| Formula | Symmetry | System | Theory | Remark | Result | experiment |
|---|---|---|---|---|---|---|
| B1 Sn2 Zr6 | P-62m, hexagonal | - | PET-OMat-S (machine-learned potential) | - | bulk modulus 110 GPa | - |
| Ge4 Sn1 | I-4m2, tetragonal | - | GGA-PBE | - | volume 26 Å³/atom | - |
| HfTa3C4 | Pmmm | - | DFT-LDA | doubtful: the k-mesh, or the interpolation on it, may be too coarse | density of states at the Fermi level 0.349 states/eV per atom | - |
| Al1 B1 N2 | C2/m, monoclinic | - | DFT-LDA | - | calculated band gap 3.1 eV | - |
| Al2 N1 P1 | P-3m1, trigonal | - | rVV10 | - | density of states within about 0.2 eV of the Fermi level 0.312 states/eV per atom; mean Fermi velocity 9.510 10⁵ m/s; elastic constant C11 179.3 GPa; elastic constant C12 125.7 GPa; elastic constant C13 43.91 GPa; elastic constant C33 344.8 GPa | - |
| Hf1 Mo2 O8 Ti1 | Immm, orthorhombic | - | MACE-MPA-0 (machine-learned potential) | without LO-TO splitting | highest zone-center phonon frequency 705 cm-1 | - |
| 2H-CuScO2 | - | -1% biaxial strain in the (0001) plane | PET-OMat-S (machine-learned potential) | - | volume 13 Å³/atom | unstrained CuScO2 (P63/mmc): volume 12.79 Å³/atom (250 K, diffraction) |
| RhCo | P3m1 | - | GGA-PBE | not the ground state | net magnetic moment 0.9 μB/atom | - |
| HfNbC2 | P-6m2 | - | GGA-PBE | - | volume 12 Å³/atom | - |
| Cr1 Ni3 | R-3m, rhombohedral | - | BLYP | doubtful | net magnetic moment 0.2 μB/atom | - |
| B2 NiGa | Pm-3m | - | GGA-PBEsol | - | bulk modulus 180 GPa | - |
| Ga5ScN6 | R3 | - | GFN1-xTB (tight binding) | - | elastic constant C44 32.55 GPa; Poisson's ratio (Hill average) 0.320; longitudinal speed of sound in a polycrystal 5.422 km/s; transverse speed of sound in a polycrystal 2.792 km/s; elastic Debye temperature 403.6 K | - |
| Mn3 Pt2 W3 | P-6m2, hexagonal | +3% biaxial strain in the (11-20) plane | GGA-PBEsol | - | volume 14 Å³/atom | - |
| Al2 In1 O6 Sc1 | R3, rhombohedral | -2% biaxial strain in the (11-20) plane | RPBE | - | energy relative to the unstrained cell 8.053 meV/atom; mean in-plane stress, positive in tension -6.238 GPa | - |
| GeNi4O7 | P63 | - | PBE+U | - | largest spin moment on one atom 1.770 μB | - |
| Ni1 Pt1 Te2 | R3m, rhombohedral | -1.6% biaxial strain in the (0001) plane | GGA-PBEsol | - | density of states within about 0.2 eV of the Fermi level 0.488 states/eV per atom; mean Fermi velocity 7.160 10⁵ m/s; energy relative to the unstrained cell 4.960 meV/atom; mean in-plane stress, positive in tension -2.445 GPa | - |
| NiAgCu2In2 | P-6m2 | - | rSCAN | - | density of states within about 0.2 eV of the Fermi level 0.311 states/eV per atom | - |
| Mo1 N2 Zr1 | P-6m2, hexagonal | - | GGA-PBE | - | density of states within about 0.2 eV of the Fermi level 0.506 states/eV per atom; mean Fermi velocity 2.570 10⁵ m/s | - |
| Ag1 Co1 Cu1 Ge1 | F-43m, cubic | at 10 GPa | GGA-PBE | doubtful | spin polarisation near the Fermi level -21.15 %; largest spin moment on one atom 0.441 μB | - |
| ScAlS2Se | P2/m | - | GGA-PBEsol | - | calculated band gap 0.0 eV | - |
| Al5 In2 | C2/m, monoclinic | +1% biaxial strain in the (100) plane | DFT-LDA | - | calculated band gap 0.0 eV | - |
| Sr2CdWO6 | Imm2 | - | r²SCAN | - | formation energy -2.6 eV/atom | - |
| O6 Pb2 Ti1 Zr1 | P4mm, tetragonal | - | GGA-PBEsol | - | calculated band gap 1.7 eV | - |
| TiAl3-type TaGa3 | - | +2% biaxial strain in the (001) plane, other dimensions held | MS2 | - | density of states within about 0.2 eV of the Fermi level 0.221 states/eV per atom | - |